Calculated properties

Formula & Space group & Case & Functional & Remark & Result & observed \\
\hline
VRuSi & F-43m & - & PBEsol & - & heat of formation -0.26 eV per atom & - \\
Zn2Hg2Se3Te & Pm & +1.2% uniaxial strain along [100] & r2SCAN & - & average volume per atom 27.5 Å^3/atom & - \\
fluorite CdF$_{2}$ & Fm-3m & - & PBE+D3 & - & static dielectric constant 8.7 & static permittivity 8.33 (300 K, 100 kHz to 10 MHz) \\
Sb & P6$_{3}$/mmc & - & r2SCAN+SOC & - & electronic DOS in a window of about ±0.4 eV centered on the Fermi energy 0.620 states/eV per atom & - \\
Ca$_{3}$Ag$_{3}$AsP$_{2}$ & P-62c & - & PBEsol & - & Voigt–Reuss–Hill shear modulus 45.51 GPa; Hill-averaged Young's modulus 113.6 GPa; maximum zone-centre phonon frequency ω$_{max}$ of the modelled cell 262.2 cm-1; energy per atom referenced to the P-62m-ordered phase with 67% unlike pairs 5.480 meV per atom; Voigt-Reuss-Hill Poisson ratio ν$_{VRH}$ 0.248; aggregate compressional wave velocity V$_{P}$ 4.986 km/s & - \\
L10 AuCu & - & - & PBEsol & - & electronic DOS in a window of about ±0.2 eV centered on the Fermi energy 0.306 states/eV per atom; mean Fermi velocity ⟨v$_{F}$⟩ 10.71 10⁵ m/s; Voigt–Reuss–Hill shear modulus 37.74 GPa; Hill-averaged Young's modulus 105.5 GPa; elastic stiffness constant C$_{11}$ 206.8 GPa; elastic stiffness constant C$_{12}$ 148.6 GPa & AuCu (fcc, Fm-3m): Young's modulus 102.97 GPa (polycrystal) \\
Ag6InSn & Pmm2 & +1.5% biaxial strain in the (100) plane & r2SCAN & - & average volume per atom 19.5 Å^3/atom & - \\
Pb$_{3}$GeSSe$_{2}$Te & - & 2D sheet & r2SCAN & doubtful & EA 3.29 eV & - \\
InGaAsSb & R3m & constrained to the InGaPSb lattice & PBE+D3 & - & electronic DOS in a window of about ±0.2 eV centered on the Fermi energy 0.107 states/eV per atom & - \\
GeSi$_{2}$O$_{6}$ & C222 & under uniaxial strain of +1% in the [001] direction & GLLB-SC & - & calculated band gap E$_{g}$ 8.13 eV & - \\
Ga$_{2}$TeSe & R3m & - & PET-OMAD-S+D3(BJ) (machine-learned potential) & - & heat of formation -0.36 eV per atom & - \\
Cd$_{2}$Zn$_{2}$STe$_{3}$ & Pm & - & PBEsol & - & heat of formation -0.38 eV per atom & - \\
Sn$_{3}$Ge$_{3}$Si$_{2}$ & P3m1 & (11-20) biaxial strain, ε = +1% & PBEsol & - & (11-20) out-of-plane strain -0.607 % & - \\
HfTiO$_{4}$ & C2/m & - & LAK & doubtful: it includes the strain energy of another functional's geometry & heat of formation -3.63 eV per atom & HfTiO4 (orthorhombic alpha-PbO2 type, disordered, Pbcn): formation enthalpy -2034 kJ/mol (powder, 298 K, oxide-melt solution calorimetry with tabulated oxide enthalpies) \\
YInGa$_{4}$N$_{6}$ & Cm & (010) biaxial strain, ε = +2.4% & GFN1-xTB (tight binding) & - & average volume per atom 13.0 Å^3/atom & - \\
Pb$_{4}$SSe$_{3}$ & I4/mmm & - & PBE+rVV10L & doubtful: it includes the strain energy of another functional's geometry & relative energy vs. P4/mmm ordering 0.140 meV per atom & - \\
SC16 GaAs & Pa-3 & at 4 GPa & MS2 & - & calculated band gap E$_{g}$ 0.00 eV & GaAs (zincblende, F-43m) at ambient pressure: band gap 1.43 eV \\
BiScO$_{3}$ & R3c & (0001) biaxial strain, ε = -1% & GW (G₀W₀@PBEsol) & - & calculated minimum vertical band gap 4.090 eV & - \\
HfZrO$_{4}$ & Pban & (100) biaxial strain, ε = -1% & PBE & - & lattice constant a 5.128 Å; b 5.209 Å; lattice constant c 5.057 Å; density 8.205 g/cm³; mean nearest-neighbour (NN) spacing 2.074 Å; minimum distance from Zr to its nearest neighbors 2.079 Å & - \\
InAl$_{2}$N$_{3}$ & Cmc2$_{1}$ & - & PBEsol & - & calculated minimum vertical band gap 1.504 eV & - \\
BaBiS$_{2}$F & P4/nmm & - & PBE+D3(BJ) & - & average volume per atom 24.4 Å^3/atom & - \\
BaMnSb$_{2}$ & I4/mmm & - & rSCAN & - & max. atomic spin moment m$_{s}$ 4.008 Bohr magnetons & ordered moment 3.95 μB (for Mn, at 4 K, by neutron diffraction, on a single crystal) \\
Cu$_{4}$BiAs$_{3}$S$_{4}$ & Pm & (001) biaxial strain, ε = -1.6% & PBEsol & - & lattice constant a 5.326 Å; b 3.799 Å; lattice constant c 11.67 Å; density 5.740 g/cm³; mean nearest-neighbour (NN) spacing 2.279 Å; minimum distance from As to its nearest neighbors 2.281 Å & - \\
CuHg$_{3}$ & I4/mmm & - & LDA & doubtful: it includes the strain energy of another functional's geometry & ΔE (vs. Pm-3m phase) -3.59 meV per atom & - \\
Be$_{4}$Se$_{3}$S & P-43m & (111) biaxial strain, ε = -3% & GFN1-xTB (tight binding) & without LO-TO splitting & highest Γ-point phonon frequency 678 cm-1 & - \\
Ag5InSnSb & Pmm2 & - & LDA & - & heat of formation 0.07 eV per atom & - \\
HfNbSi$_{2}$O$_{8}$ & P-4m2 & - & PBE & doubtful & electronic DOS in a window of about ±0.4 eV centered on the Fermi energy 0.229 states/eV per atom & - \\
Sb$_{2}$Ga$_{2}$PAs$_{3}$ & Pm & - & LDA & - & calculated minimum vertical band gap 0.775 eV & - \\
CaF2 & Fm-3m & -1% biaxial strain in the (111) plane & HSE06@PBE & - & calculated band gap E$_{g}$ 9.89 eV & unstrained CaF2 (Fm-3m): band gap 12.0 eV (approximate value) \\
Cd$_{3}$Pb$_{3}$Se$_{2}$Te$_{4}$ & P3m1 & - & PBEsol+D3(BJ) & - & calculated minimum vertical band gap 0.539 eV & - \\
CdZn$_{3}$STe$_{3}$ & Pm & (001)-plane biaxial strain: +2%, cell clamped out of plane & PBE & - & average in-plane stress (σ$_{xx}$ + σ$_{yy}$)/2 (tensile > 0) 1.826 GPa & - \\
GaTe & - & sheet & r2SCAN & doubtful & hole effective mass (harmonic mean over directions) 1.971 mₑ & - \\